formula & space group & theory & remark & volume [Å³/atom] & experiment \\
\hline
Pb3Sn2S3Se2 & Cm, No. 8 & PET-MAD-S 1.6 (machine-learned potential) & - & 27.1 & - \\
ordered Na0.5Li0.5AuBr2 & P2/m, No. 10 & PBEsol & - & 29.4 & - \\
AgCuSn & F-43m, No. 216 & PBEsol & - & 18.7 & - \\
Sc4TaP4N & Immm, No. 71 & MACE-MPA-0 (machine-learned potential) & - & 16.5 & - \\
Co2Pd6Ni & Fmmm, No. 69 & SevenNet-l3i5 (machine-learned potential) & - & 13.8 & - \\
LuScMn3FeC4 & C2 & HSE06 & - & 10.6 & - \\
Ca3Ag2Ge4 & C2/m, No. 12 & PBEsol & - & 21.5 & - \\
Sr2Ca2Bi2S & Fmmm, No. 69 & PBEsol & - & 33.0 & - \\
ScInBiO2 & I4mm, No. 107 & MACE-MPA-0 (machine-learned potential) & - & 18.7 & - \\
In5NP2Sb2 & Cm & MACE-MPA-0 (machine-learned potential) & - & 27.7 & - \\
LaGa2Si2 & P-3m1 & r2SCAN & - & 21.8 & - \\
CdTe & Pnma, No. 62 & r2SCAN & - & 34.9 & CdTe (F-43m): volume = 34.01 Å³/atom (diffraction) \\
ordered Ga0.2Al0.8N & I4/m, No. 87 & HSE06 & - & 8.4 & - \\
Ba3AuAg3 & C2/m, No. 12 & PBEsol & - & 31.5 & - \\
HfZr3VN5 & I4mm, No. 107 & r2SCAN & not the ground state & 11.6 & - \\
CrTaC2 & P4/mmm, No. 123 & PBEsol & - & 10.0 & - \\
Cs2ThI6 & Fm-3m, No. 225 & HSE06 & - & 51.6 & - \\
ScAuZnIn & F-43m, No. 216 & PET-OMat-S (machine-learned potential) & - & 19.0 & - \\
Sr2RhAuN & P4/mmm, No. 123 & PET-OMat-S (machine-learned potential) & - & 22.4 & - \\
Al3As2Sb & Pmn21 & LDA & - & 24.2 & - \\
ordered ZnGa1.5Al1.25In0.25 & C2/m, No. 12 & r2SCAN & - & 16.8 & - \\
InGaTe3 & P21/c, No. 14 & HSE06 & - & 35.0 & - \\
Pt4Cu & R-3m, No. 166 & r2SCAN & - & 14.7 & - \\
MoSSe & Pmma & PET-OMat-S+D3(BJ) (machine-learned potential) & - & 18.6 & - \\
K2SBr5Cl & I4mm & WC & - & 28.8 & - \\
BaYAgSSe2 & Cmcm & HSE06 & - & 26.0 & - \\
In3GaPAs3 & Cm & PET-MAD-S 1.6+D3(BJ) (machine-learned potential) & - & 26.0 & - \\
AgIn & P6/mmm, No. 191 & r2SCAN & - & 22.8 & - \\
Sc6O5 & C2/m, No. 12 & SevenNet-l3i5 (machine-learned potential) & - & 12.3 & - \\
YScAuAg & F-43m, No. 216 & PET-MAD-S 1.6 (machine-learned potential) & - & 21.7 & - \\
Ti3Rh4Au & R-3m, No. 166 & PBEsol & - & 14.6 & - \\
Hf3SiO8 & Immm & PBEsol & - & 11.2 & - \\